Formula  Symmetry  Functional  Average volume per atom [Å³/atom]  observed
sodium tantalum niobium oxide Na2TaNbO6  R3  revPBE  12.6  -
hcp scandium  -  LDA  22.9  volume 25.00 Å³/atom (diffraction)
YP  I4/mmm  PBEsol  22.0  YP (Fm-3m): volume 22.69 Å³/atom (diffraction)
CdAs  Pbca  LDA  22.9  -
Na6MnCl8  Fm-3m  r2SCAN  23.2  volume 23.59 Å³/atom (diffraction)
lead hafnium niobium oxide Pb2HfNbO6  P4/mmm  MACE-MPA-0 (machine-learned potential)  14.1  -
Fe-Co compound FeCo2  P-3m1  MEAM (force field)  11.4  -
InGaAl2As2Sb2  Fmm2  PET-OMat-S (machine-learned potential)  28.2  -
calcium zinc bismuth fluoride CaZnBiF  P4/nmm  r2SCAN  20.8  -
NaNbO3 (sodium niobate)  R3c  PBE  12.4  volume 11.93 Å³/atom (84 K, diffraction)
chalcopyrite AgGaS2  I-42d  r2SCAN+D4  21.2  volume 21.15 Å³/atom (diffraction)
InScO3  C2/m  PW91  13.1  -
ordered Zn0.75Cd0.25Te  P-43m  PBEsol  29.2  -
thorium scandium arsenide ThScAs2  P4/mmm  SCAN  24.4  -
GaAlNP  P2221  r2SCAN  15.1  -
AlBN2  P3m1  PET-MAD-S 1.6+D3(BJ) (machine-learned potential)  8.1  -
Ni-Au-Al compound Ni2Au3Al3  P4mm  PBEsol  14.4  -
Sn2PtS3Se3  Cm  r2SCAN+rVV10  23.2  -
Li3TlTe3  Pm-3m  r2SCAN  30.8  -
Cs2AgBiI4Br2  I4/mmm  PBE+D3(BJ)  41.8  -
Sb4SeTe5  C2/m  r2SCAN+D3(BJ)  31.8  -
zirconium tin oxide ZrSnO4  I41/amd  PBE  13.5  -
NbTa3Bi2Ge4Sb2  I4mm  PET-OMat-S (machine-learned potential)  20.1  -
VW2  Fmmm  PBEsol  14.8  -